Calculated properties

When a neutral Ga-on-Al antisite in GaAlSeS (P-3m1) (32-atom cell) is calculated with MN12-SX, the computed largest gap near E<sub>F</sub> is 2.051 eV and the computed E<sub>LUMO</sub> − E<sub>HOMO</sub> is 2.051 eV.
When Hg-site Cd in mercury zinc selenide HgZn<sub>3</sub>Se<sub>4</sub> (Pmn2<sub>1</sub>, no. 31) (1-in-4 replacement) is calculated with HSEsol, the computed largest gap near E<sub>F</sub> is 1.627 eV and the computed E<sub>LUMO</sub> − E<sub>HOMO</sub> is 1.627 eV.
We ran r²SCAN+SOC on Zn-site Hg (site 4 of 7) in cadmium zinc sulfide CdZn<sub>7</sub>S<sub>8</sub> (Pm, no. 6) (1-in-14 replacement) and found that its computed largest gap near E<sub>F</sub> is 2.148 eV and its computed E<sub>LUMO</sub> − E<sub>HOMO</sub> is 2.148 eV.
We ran BLYP on a neutral Zn-on-Cd antisite in CdZn3O4 (R-3m) (32-atom cell) and found that its computed largest gap near E<sub>F</sub> is 0.544 eV and its computed E<sub>LUMO</sub> − E<sub>HOMO</sub> is 0.544 eV. Experiment gives CdZn3O4 (alloy, P63mc) a band gap of 2.46 eV (film, near-band-edge luminescence).
We ran r²SCAN+rVV10 on neutral Li in an interstitial position in Na<sub>5</sub>H<sub>4</sub>F (R-3m, no. 166) (40-site supercell) and found that its computed largest gap near E<sub>F</sub> is 4.161 eV and its computed E<sub>LUMO</sub> − E<sub>HOMO</sub> is 0.000 eV.
When the strontium tantalum oxide SrTa<sub>4</sub>O<sub>11</sub> (P6<sub>3</sub>22, no. 182) is calculated with r²SCAN0, the computed largest gap near E<sub>F</sub> is 6.177 eV and the computed E<sub>LUMO</sub> − E<sub>HOMO</sub> is 6.177 eV.
When the tungsten molybdenum sulfide WMoS<sub>4</sub> (P-6m2, no. 187) is calculated with optB86b-vdW, the computed largest gap near E<sub>F</sub> is 0.913 eV and the computed E<sub>LUMO</sub> − E<sub>HOMO</sub> is 0.913 eV. In the lab, WMoS4 (alloy, P63/mmc) shows a band gap of 1.4 eV (photoluminescence at ambient conditions).
When tetragonal Ag<sub>2</sub>HgI<sub>4</sub> is calculated with r²SCANh, the computed largest gap near E<sub>F</sub> is 2.182 eV and the computed E<sub>LUMO</sub> − E<sub>HOMO</sub> is 2.182 eV. Experiment gives Ag2HgI4 (I-4) a band gap of 2.45 eV (nanostructure, diffuse reflectance).
We ran HSE06 on Zn-site Be in indium gallium zinc oxide InGaZnO<sub>4</sub> (R3m, no. 160) (1-in-7 replacement) and found that its computed largest gap near E<sub>F</sub> is 3.207 eV and its computed E<sub>LUMO</sub> − E<sub>HOMO</sub> is 3.207 eV. As measured, undoped InGaZnO4 (R-3m) has a band gap of 3.27 eV (powder, optical gap).
When neutral H in an interstitial position in cadmium gallium oxide CdGa<sub>2</sub>O<sub>4</sub> (P-42m, no. 111) (28-site supercell) is calculated with rSCAN, the computed largest gap near E<sub>F</sub> is 1.863 eV and the computed E<sub>LUMO</sub> − E<sub>HOMO</sub> is 0.000 eV. Experiment gives undoped CdGa2O4 (Fd-3m) a band gap of 3.5 eV (powder, diffuse reflectance).
We ran HSE06 on Al substituting for B in Tl3BS3 (P21/m) (1 in 4) and found that its computed largest gap near E<sub>F</sub> is 1.546 eV and its computed E<sub>LUMO</sub> − E<sub>HOMO</sub> is 1.546 eV.
When In7P5As2 (P1) is calculated with HSE06, the computed largest gap near E<sub>F</sub> is 1.052 eV and the computed E<sub>LUMO</sub> − E<sub>HOMO</sub> is 1.052 eV.
When the niobium iodide NbI<sub>5</sub> (P2<sub>1</sub>/c, no. 14) is calculated with SOGGA, the computed largest gap near E<sub>F</sub> is 0.750 eV and the computed E<sub>LUMO</sub> − E<sub>HOMO</sub> is 0.750 eV. In the lab, NbI5 (phase not stated) shows a band gap of 1.0 eV.
When vanadium-site Cu in zircon ScVO<sub>4</sub> (1-in-8 replacement) is calculated with r2SCAN, the computed largest gap near E<sub>F</sub> is 2.351 eV and the computed E<sub>LUMO</sub> − E<sub>HOMO</sub> is 0.599 eV. Measurements on undoped ScVO4 (I41/amd) find an optical gap of 3.49 eV (77 K, lowest band of the luminescence excitation spectrum).
We ran r²SCAN0 on a neutral O-site vacancy (next to 1 Cd and 3 Zn) in cadmium zinc oxide CdZn<sub>5</sub>O<sub>6</sub> (C222, no. 21) (24-site supercell) and found that its computed largest gap near E<sub>F</sub> is 3.079 eV and its computed E<sub>LUMO</sub> − E<sub>HOMO</sub> is 3.079 eV.
When Mo<sub>4</sub>S<sub>3</sub>Te<sub>5</sub> (P1, no. 1) is calculated with LAK, the computed largest gap near E<sub>F</sub> is 0.424 eV and the computed E<sub>LUMO</sub> − E<sub>HOMO</sub> is 0.424 eV.
We ran vdW-DF3-opt2 on InGaSSe (C2/m, no. 12) and found that its computed largest gap near E<sub>F</sub> is 0.921 eV and its computed E<sub>LUMO</sub> − E<sub>HOMO</sub> is 0.921 eV.
When GaAl<sub>3</sub>B<sub>2</sub>P<sub>6</sub> (C2, no. 5) is calculated with TASK, the computed largest gap near E<sub>F</sub> is 1.478 eV and the computed E<sub>LUMO</sub> − E<sub>HOMO</sub> is 1.478 eV.
We ran HSEsol on a neutral Te interstitial in Cd5Zn3Se6Te2 (R3m) (48-atom cell) and found that its computed largest gap near E<sub>F</sub> is 0.657 eV and its computed E<sub>LUMO</sub> − E<sub>HOMO</sub> is 0.657 eV.
We ran LDA on Zn-site Ag (next to 4 S) in Zn<sub>6</sub>S<sub>5</sub>Se (C222, no. 21) (1-in-12 replacement) and found that its computed largest gap near E<sub>F</sub> is 1.380 eV and its computed E<sub>LUMO</sub> − E<sub>HOMO</sub> is 0.000 eV.
When neutral antisite Mo on the W sublattice in WMo<sub>2</sub>Se<sub>2</sub>Te<sub>4</sub> (P-6m2, no. 187) (36-site supercell) is calculated with OFR2, the computed largest gap near E<sub>F</sub> is 0.556 eV and the computed E<sub>LUMO</sub> − E<sub>HOMO</sub> is 0.556 eV.
We ran MS1 on neutral antisite Sc on the In sublattice (site 4 of 4) in scandium indium aluminum nitride ScIn<sub>4</sub>AlN<sub>6</sub> (C2, no. 5) (36-site supercell) and found that its computed largest gap near E<sub>F</sub> is 1.371 eV and its computed E<sub>LUMO</sub> − E<sub>HOMO</sub> is 1.371 eV.
When a neutral Se interstitial in Zn4S2SeTe (P3m1) (32-atom cell) is calculated with r2SCAN, the computed largest gap near E<sub>F</sub> is 1.089 eV and the computed E<sub>LUMO</sub> − E<sub>HOMO</sub> is 1.089 eV.
When MnAlF5 (Cmcm) is calculated with evGW@r²SCAN, the computed largest gap near E<sub>F</sub> is 9.246 eV and the computed E<sub>LUMO</sub> − E<sub>HOMO</sub> is 9.246 eV.
We ran vdW-DF3-opt1 on the lead aluminum tantalum oxide Pb<sub>2</sub>AlTaO<sub>6</sub> (R-3, no. 148) and found that its computed largest gap near E<sub>F</sub> is 2.702 eV and its computed E<sub>LUMO</sub> − E<sub>HOMO</sub> is 2.702 eV.
We ran HSE06 on As substituting for O (2-fold site) in Sr3V2O8 (R-3m) (1 in 16) (remark: doubtful: the cell's symmetry or starting geometry may have kept it from a lower structure) and found that its computed largest gap near E<sub>F</sub> is 1.843 eV. Measurements on undoped Sr3V2O8 (R-3m) find a band gap of 3.45 eV (powder, 295 K, UV-visible diffuse reflectance).
When ZnGaAlSe<sub>3</sub>Te (P1, no. 1) is calculated with HSE06, the computed largest gap near E<sub>F</sub> is 2.581 eV and the computed E<sub>LUMO</sub> − E<sub>HOMO</sub> is 2.581 eV.
When a neutral O-site vacancy in K<sub>3</sub>WO<sub>3</sub>F<sub>3</sub> (R3, no. 146) (30-site supercell) is calculated with HSE06, the computed largest gap near E<sub>F</sub> is 3.474 eV and the computed E<sub>LUMO</sub> − E<sub>HOMO</sub> is 2.376 eV. Measurements on undoped K3WO3F3 (phase not stated) find a band gap of 4.3 eV (single crystal, inter-band transition energy).
We ran HISS on Cd-site Hg in rhombohedral CdSnO<sub>3</sub> (1-in-8 replacement) and found that its computed largest gap near E<sub>F</sub> is 3.669 eV and its computed E<sub>LUMO</sub> − E<sub>HOMO</sub> is 3.669 eV. Experiment gives undoped CdSnO3 (ilmenite, R-3) a band gap of 3.07 eV.
When a neutral I-site vacancy (next to 2 K, 3 Rb and 1 Tl) in rubidium potassium thallium iodide Rb<sub>2</sub>KTlI<sub>4</sub> (P2/m, no. 10) (32-site supercell) is calculated with DD-RSH-CAM, the computed largest gap near E<sub>F</sub> is 3.299 eV, the computed E<sub>LUMO</sub> − E<sub>HOMO</sub> is 1.796 eV, the total magnetization of the cell is 1 μB and the maximum atom-resolved spin moment is 0.236 μB.
When AgNCO (P2<sub>1</sub>/m, no. 11) is calculated with HSE06+D3, the computed largest gap near E<sub>F</sub> is 4.481 eV and the computed E<sub>LUMO</sub> − E<sub>HOMO</sub> is 4.481 eV.
When Cd-site Ti in wurtzite CdS (doped with 5.56% titanium) is calculated with HSE06 (remark: doubtful: the run may have ended in a false, metastable or unconverged electronic or spin state), the computed largest gap near E<sub>F</sub> is 1.707 eV, the total magnetization of the cell is 2 μB and the maximum atom-resolved spin moment is 0.849 μB. In experiments on undoped CdS (P63mc), the band gap is 2.4 eV (bulk).